Calculated properties

CsCl-type CaTe(100) was studied in r2SCAN+rVV10, where its valence band maximum below the vacuum level equals 5.84 eV.
BiGaO<sub>4</sub>(100) (space group I4<sub>1</sub>md) was studied in r2SCAN+U+rVV10, where its valence band maximum below the vacuum level equals 7.91 eV.
Lu<sub>4</sub>O<sub>12</sub>Zr<sub>3</sub>(111) (space group P-1) was studied in DFT (r2SCAN), where its valence band maximum below the vacuum level equals 6.34 eV.
Within r2SCAN+U, MnNiO<sub>6</sub>Tb<sub>2</sub>(111) (space group P2<sub>1</sub>/c) (remark: 4f levels left out) is found to have a valence band maximum below the vacuum level of 6.14 eV.
O<sub>6</sub>Sb<sub>2</sub>Zn(110) (space group P4<sub>2</sub>/mnm) was studied in DFT (r2SCAN), where its valence band maximum below the vacuum level equals 7.60 eV.
Within r2SCAN+rVV10, AgBiOS(102) (space group P4/nmm) is found to have a valence band maximum below the vacuum level of 4.61 eV.
Within DFT (r2SCAN), the (100) surface of Cs2Ti4O9 (space group C2/m) is found to have a valence band maximum below the vacuum level of 3.79 eV.
When the (100) surface of GeSe (Pnma) is measured, the ionisation energy is 5.12 eV (orthorhombic layered, (100) face, UPS). Within r2SCAN+rVV10, alpha-GeSe(100) (space group Pnma) is found to have a valence band maximum below the vacuum level of 4.99 eV.
Within DFT (r2SCAN), MnO<sub>4</sub>Ta(111) (space group P-1) is found to have a valence band maximum below the vacuum level of 6.31 eV.
Within DFT (r2SCAN), CrMg<sub>8</sub>O<sub>32</sub>P<sub>8</sub>Sr<sub>3</sub>(102) (space group P-1) is found to have a valence band maximum below the vacuum level of 3.83 eV.
The (0001) surface of RbCu3O2 (space group P-3m1) was studied in DFT (r2SCAN), where its valence band maximum below the vacuum level equals 2.25 eV.
O<sub>10</sub>Sn<sub>4</sub>Ti(110) (space group P-42<sub>1</sub>m) was studied in DFT (r2SCAN), where its valence band maximum below the vacuum level equals 7.81 eV.
Al<sub>2</sub>Ca<sub>3</sub>F<sub>2</sub>O<sub>13</sub>Si<sub>3</sub>Ti(10-4) (space group P-1) was studied in DFT (r2SCAN), where its valence band maximum below the vacuum level equals 6.73 eV.
RbTe<sub>2</sub>Y(10-10) (space group P6<sub>3</sub>/mmc) was studied in DFT (r2SCAN), where its valence band maximum below the vacuum level equals 4.35 eV.
Within DFT (r2SCAN), Bi<sub>3</sub>O<sub>7</sub>V(001) (space group P-1) is found to have a valence band maximum below the vacuum level of 6.20 eV.
Within DFT (r2SCAN), AuO<sub>4</sub>P(11-1) (space group C2/c) is found to have a valence band maximum below the vacuum level of 7.94 eV.
CdS<sub>5</sub>Zn<sub>4</sub>(100) (space group Cmc2<sub>1</sub>) was studied in DFT (r2SCAN), where its valence band maximum below the vacuum level equals 6.32 eV.
BiSeTe(20-1) (space group C2/m) was studied in r2SCAN+rVV10, where its valence band maximum below the vacuum level equals 5.13 eV.
HfS<sub>4</sub>Sr<sub>2</sub>(001) (space group Pbca) was studied in DFT (r2SCAN), where its valence band maximum below the vacuum level equals 4.86 eV.
AlCOSc(10-10) (space group P6<sub>3</sub>mc) was studied in DFT (r2SCAN), where its valence band maximum below the vacuum level equals 4.15 eV.
Within DFT (r2SCAN), InO<sub>6</sub>Y<sub>3</sub>(21-34) (space group R-3) is found to have a valence band maximum below the vacuum level of 4.77 eV.
Within r2SCAN+rVV10, Mg<sub>2</sub>Se<sub>4</sub>Si(100) (space group Pnma) is found to have a valence band maximum below the vacuum level of 6.30 eV.
CuLi<sub>2</sub>O<sub>2</sub>(011) (space group Immm) was studied in DFT (r2SCAN), where its valence band maximum below the vacuum level equals 3.28 eV.
Within r2SCAN+U, triclinic NiO<sub>6</sub>V<sub>2</sub>(010) is found to have a valence band maximum below the vacuum level of 7.80 eV.